DFT results

With r²SCAN0, we obtain for Ba3Mg2ZnB3O9F3 (R3) a calculated Eg of 6.65 eV.

Calculations on orthorhombic ordered Si₀.₅Ge₀.₅O₂(100) (No. 65) (9.2 Å slab) with PBE0@PBE yield a calculated Eg of 4.85 eV.

Calculations on a (100) film of NiSi (about 8 Å thick, with Ge for the outermost Si) with PBEsol yield a calculated Eg of 0.00 eV.

Calculations on a 2D sheet of 2H ε-gallium selenide (2 ML) with HSE06@PBE yield a calculated Eg of 2.23 eV. Experiment gives GaSe (two tetralayers, P-6m2) a band gap of 3.0 eV (few layers, film, 2 layers, 77 K, STS).

With PBEsol, we obtain for monoclinic ordered Zr₀.₅Ti₀.₅H (No. 6) a calculated Eg of 0.00 eV.

With PBE+D4, we obtain for rhombohedral antimony(0001) (No. 166) (18.4 Å slab) a calculated Eg of 0.00 eV. As measured, bulk Sb (amorphous) has a band gap of 0.1 eV.

With SCAN, we obtain for tetragonal LaSi₂NbO₈ (No. 119) a calculated Eg of 2.77 eV.

Calculations on a sheet of PbSnO2 (P4mm) (2 layers) with LDA yield a calculated Eg of 1.01 eV.

With PBE, we obtain for monoclinic CsRbSnBr₃I₃ (No. 5) a calculated Eg of 0.30 eV.

With PBEsol, we obtain for orthorhombic ordered Sn₀.₅Si₀.₅O₂(010) (No. 65) (9.7 Å slab) a calculated Eg of 1.38 eV.

Calculations on AuTlI4 (P21/c) with GLLB-SC yield a calculated Eg of 0.41 eV.

With GFN1-xTB (tight binding), we obtain for Ge2CSi7 (Cm) a calculated Eg of 0.00 eV.

With PBE+D4, we obtain for orthorhombic gold(III) sulfide (No. 43) (remark: doubtful: the gap is so narrow that the bands may be crossed or inverted) a calculated Eg of 0.09 eV.

With HSE06@PBE, we obtain for orthorhombic zirconia(100) (No. 29) (7.9 Å slab) a calculated Eg of 5.50 eV. When bulk ZrO2 (P21/c) is measured, the band gap is 5.5 eV.

Calculations on the (11-20) surface of GaAlO3 (R3m) (10.8 Å film) with TPSS yield a calculated Eg of 2.46 eV. Experimentally, GaAlO3 (alloy, R-3c) has a band gap of 6.45 eV (film, XPS energy-loss onset).

With PBEsol, we obtain for tetragonal NbFeZn₂(110) (No. 123) (7.7 Å slab) a calculated Eg of 0.00 eV.